Calculated properties

Formula  Space group  Case  expt.  Method  Remark  Highest zone-center phonon frequency [cm⁻¹]
wurtzite CdSe  -  +1.5% uniaxial strain along [0001]  -  bond-order (force field)  without LO-TO splitting  226
ThGa2  I41/amd, No. 141  -0.8% biaxial strain in the (001) plane  -  GGA-PBEsol  without LO-TO splitting  269
MnFe2Ni9  P-3m1  -  -  MEAM (force field)  without LO-TO splitting  309
Sn2Pb3Si3  P3m1, No. 156  -  -  GGA-PBEsol  without LO-TO splitting  513
NiB  P63/mmc, No. 194  +2% biaxial strain in the (0001) plane  -  GGA-PBEsol  without LO-TO splitting  1131
BaB6  Pm-3m, No. 221  -1.5% biaxial strain in the (111) plane  -  GGA-PBEsol  without LO-TO splitting  1159
rock-salt InSb  Fm-3m  +1% biaxial strain in the (001) plane  unstrained InSb (F-43m): highest zone-centre phonon = 179.5 cm⁻¹ (300 K, THz-TDS and far-FTIR reflectivity)  GGA-PBEsol  without LO-TO splitting  117
BaCdMgTeO6  F-43m, No. 216  -  -  SevenNet-0 (machine-learned potential)  without LO-TO splitting  739
HfZrSi2O8  Pmmm  on the lattice of HfZrGe2O8  unstrained HfZrSi2O8 (alloy, I41/amd): highest zone-centre phonon = 1014 cm⁻¹ (Raman spectroscopy)  GGA-PBE  without LO-TO splitting  834
ordered In0.6Al0.4As  Cm, No. 8  -  -  SevenNet-0 (machine-learned potential)  without LO-TO splitting  306
AlGaB2N4  P-42m  -  -  GGA-PBEsol  without LO-TO splitting  939
B2NP  R3m  -2% biaxial strain in the (0001) plane  -  GGA-PBE  without LO-TO splitting  968